Calculated properties

Task: estimate the DFT-PBE result for AlGa (No. 166).
Answer: K$_{0}$ 61 GPa

Task: estimate the PET-OMAD-S (machine-learned potential) result for HgSe$_{4}$Zn$_{3}$ (No. 156).
Answer: K$_{0}$ 57 GPa

Q: What does DFT-PBEsol give for AlB2-type B$_{2}$Ti?
A: The K$_{0}$ is 265 GPa.
In the lab, B2Ti (P6/mmm) shows a bulk modulus of 244 GPa.

Q: What does MACE-MPA-0+D3(BJ) (machine-learned potential) give for CaMgOS (No. 8)?
A: The K$_{0}$ is 60 GPa.

Task: estimate the DFT-PBE result for Pd$_{2}$Si (No. 225).
Answer: K$_{0}$ 160 GPa

Q: What does SevenNet-0 (machine-learned potential) give for N$_{2}$VZr (No. 187)?
A: The K$_{0}$ is 271 GPa.

Q: What does SevenNet-0 (machine-learned potential) give for Sb$_{7}$V$_{3}$ (No. 229)?
A: The K$_{0}$ is 71 GPa.

Task: estimate the MACE-MPA-0 (machine-learned potential) result for MgZnIn4O8 (F-43m).
Answer: K$_{0}$ 130 GPa

Q: What does r²SCAN+rVV10 give for HgPbTe$_{2}$ (No. 123)?
A: The K$_{0}$ is 47 GPa.

Q: What does PET-OMat-S (machine-learned potential) give for BiCdPSn (No. 160)?
A: The K$_{0}$ is 32 GPa.

Q: What does DFT-r2SCAN give for ILaS$_{4}$Sc$_{2}$ (No. 123) (fixed LaSc$_{2}$S$_{4}$Br cell)?
A: The K$_{0}$ is 63 GPa.

Q: What does DFT-PBEsol give for Au (Fm-3m)?
A: The K$_{0}$ is 176 GPa.
Experiment gives Au (Fm-3m) a bulk modulus of 165 GPa.

Task: estimate the PET-OMat-S (machine-learned potential) result for C$_{4}$NbTa$_{3}$ (No. 12).
Answer: K$_{0}$ 309 GPa

Task: estimate the PET-OMAD-S (machine-learned potential) result for In3PAsSb (P3m1).
Answer: K$_{0}$ 52 GPa

Task: estimate the r²SCAN+rVV10 result for face-centered cubic Ir.
Answer: K$_{0}$ 388 GPa
Experimentally, Ir (Fm-3m) has a bulk modulus of 355 GPa.

Q: What does DFT-PBEsol give for AlN$_{3}$ScY (No. 156)?
A: The K$_{0}$ is 203 GPa.

Task: estimate the MACE-MPA-0 (machine-learned potential) result for GaIn6P7 (R3m).
Answer: K$_{0}$ 68 GPa

Q: What does DFT-PBEsol give for HfSe$_{4}$Zr (No. 11)?
A: The K$_{0}$ is 70 GPa.

Q: What does PET-OMAD-S (machine-learned potential) give for cubic perovskite O$_{3}$SnSr?
A: The K$_{0}$ is 153 GPa.

Task: estimate the GFN1-xTB (tight binding) result for TiMoS4 (P-6m2) (remark: doubtful: it relaxed to a cell whose proportions differ from the given one's by over 8%).
Answer: K$_{0}$ 55 GPa

Task: estimate the DFT-r2SCAN result for stannite Cu$_{2}$S$_{4}$SnZn.
Answer: K$_{0}$ 77 GPa
When Cu2S4SnZn (ordered kesterite, I-4) is measured, the bulk modulus is 74 GPa (300 K, high-pressure powder XRD).

Task: estimate the SevenNet-l3i5 (machine-learned potential) result for Al$_{2}$Cu$_{2}$Ni (No. 160).
Answer: K$_{0}$ 151 GPa

Task: estimate the PET-MAD-S 1.6 (machine-learned potential) result for AlIn$_{4}$P$_{2}$Sb$_{3}$ (No. 160).
Answer: K$_{0}$ 51 GPa

Task: estimate the DFT-PBE result for MgO (No. 225).
Answer: K$_{0}$ 152 GPa
Measurements on it find a bulk modulus of 163 GPa (periclase, adiabatic).